At the DFT-PBEsol level, trigonal Ti2Se (#164) shows an average volume per atom of 17.2 A^3/atom. When Ti2Se (Pnnm) is measured, the volume is 16.46 Å³/atom (diffraction). At the PW91 level, cubic nickel disilicide (#225) shows a compression modulus of 143 GPa. At the r2SCAN+rVV10 level, PtP2SnSe6 (C2) (+1% uniaxial strain along [001], other dimensions held) shows an average electron effective mass of 0.56 mₑ. According to PBE0@PBE, wurtzite cadmium sulfide (+2.4% biaxial strain parallel to (0001), zero out-of-plane strain) has a calculated Eg^dir of 2.694 eV. Experiment gives unstrained CdS (P63mc) a band gap of 2.42 eV (bulk). At the DFT-r2SCAN level, Zn2SSe (R3m) (at 3 GPa) shows an average electronic part of the relative permittivity of 5.908. At the PET-OMat-S (machine-learned potential) level, Sr2ZrMnO6 (P4/mmm) (remark: not the ground state) shows an average volume per atom of 13.3 A^3/atom. At the DFT-PBEsol level, orthorhombic ordered FeSe0.75Te0.25 (#25) (biaxially strained by -1% in the (001) plane) shows a lattice constant a of 3.762 Å, a length of lattice vector b of 4.859 Å, a c lattice constant of 6.644 Å, a ρ of 8.038 g/cm3, a mean distance to the closest neighbouring atom of 2.434 Å and a shortest Fe–neighbor distance in the first coordination shell of 2.367 Å. At the PBE+U level, Sr3MnPtO6 (R-3c) shows an average volume per atom of 14.3 A^3/atom. At the DFT-r2SCAN level, TaSi2 (P6/mmm) shows a heat of formation of 0.07 eV per atom. As measured, TaSi2 (P6222) has a formation enthalpy of -28 kcal/mol (approximate value). According to DFT-PBEsol, orthorhombic GaIn2AlAs2Sb2 (#25) has a heat of formation of -0.15 eV per atom. At the DFT-PBE level, δ′-NbN (P63/mmc) (+1% uniaxial strain along [0001]) shows an average lateral strain of -0.202 %. At the DFT-r2SCAN level, InTiO3 (Pm-3m) shows a lowest ω_opt(Γ) (< 0 if imaginary) of -186.3 1/cm. According to PET-OMat-S+D3(BJ) (machine-learned potential), rhombohedral sodium bismuth sulfide (#166) has an average volume per atom of 23.2 A^3/atom. At the PET-OMat-S (machine-learned potential) level, rhombohedral RuFe (#166) (remark: not the ground state) shows an average volume per atom of 12.9 A^3/atom. At the DFT-HSE06 level, SnSi3CGe3 (Cm) (+1.5% uniaxial strain along [010]) shows a calculated energy gap of 0.00 eV. According to MACE-MPA-0 (machine-learned potential), orthorhombic Fe2GeO (#65) (remark: doubtful: it relaxed to a cell whose proportions differ from the given one's by over 8%) has a lowest ω_opt(Γ) (< 0 if imaginary) of -84.28 1/cm. According to DFT-PBEsol, tetragonal ordered CsBr0.5I0.5 (#123) (remark: without LO-TO splitting) has a highest-frequency Γ mode without LO–TO splitting of 79 1/cm. At the PBE+D3(BJ) level, monoclinic TiZrHf2S8 (#10) (+1.5% uniaxial strain parallel to [010]) (remark: without LO-TO splitting) shows a highest-frequency Γ mode without LO–TO splitting of 335 1/cm. According to PBE+D3(BJ), alpha-mercuric iodide (#137) (biaxially strained by +1.2% in the (001) plane) has an average volume per atom of 40.3 A^3/atom. In the lab, unstrained HgI2 (P42/nmc) shows a volume of 39.46 Å³/atom (diffraction). At the DFT-PBEsol level, Ti2CGe MAX phase (+1% uniaxial strain parallel to [0001]) shows an average volume per atom of 13.1 A^3/atom. At the PBE+U level, orthorhombic Mn3VSr6O14 (#38) shows an average volume per atom of 12.8 A^3/atom. According to SevenNet-0 (machine-learned potential), trigonal TaWS3Se (#156) (remark: doubtful: it includes the strain energy of another functional's geometry) has a heat of formation of -0.84 eV per atom. According to PET-OMAD-S (machine-learned potential), monoclinic copper thiophosphate (#7) has an average volume per atom of 17.3 A^3/atom. Experiment gives Cu3PS4 (Pmn21) a volume of 17.52 Å³/atom (diffraction). At the rVV10 level, hexagonal MoZrS4 (#187) shows an average volume per atom of 20.6 A^3/atom.